- Li3ScCl6 (space group C2): DFT-r2SCAN STH level depth 3.03 eV, hole self-trapping energy 1.029 eV
- ordered Cd₀.₈Zn₀.₂Se (space group I-4): DFT-r2SCAN hydrogenic donor binding energy 14.2 meV, effective Bohr radius of a hydrogenic donor 50.5 Å, ε_static (point-charge screening) 10.0
- Ba2MgAs2 (space group Ibam), (010) surface: DFT-r2SCAN ionisation energy 2.8 eV
- YInSe3 (space group Pnma): DFT-HSE06 computed Eg 1.7 eV
- Nb₈Co₈Sr₁₅NaO₄₈ (space group F-43m): r²SCAN+U magnetic moment per atom 0.0 μB per atom
- Cu₉Mg₂Pr (10-10) surface (space group P6₃/mmc): RPBE DFT-RPBE adsorption energy E_ads of H -0.401 eV
- Rh₃Gd (space group Pm-3m): DFT-r2SCAN (remark: the magnetic order is undecided) magnetic moment per atom 1.8 μB per atom
- Cs2HfSe3 (space group Cmcm), (221) surface: r²SCAN+rVV10 surface formation energy 0.4 J m⁻²
- Cu2ZnGeSe2S2 (space group Pmn21): an optimally tuned hybrid with spin-orbit coupling computed Eg 1.6 eV; vs expt.: Cu2ZnGeSe2S2 (alloy, I-4): band gap = 1.69 eV (film, external quantum efficiency edge)
- MoTi₄Te₄ (110) surface (space group I4/m): DFT-r2SCAN electron work function 3.7 eV
- MnCo5Ga2 (space group I4/mmm): DFT-r2SCAN (remark: 59% if the elements aren't told apart) Wulff area fraction of the main facet family 32 %
- NaC₃ON₃ (space group Pbca): r²SCAN+rVV10 density ρ 1.71 g/cm³, formation energy ΔEcp relative to the most competing phases 620 meV/atom, cohesive energy Ec 5.16 eV per atom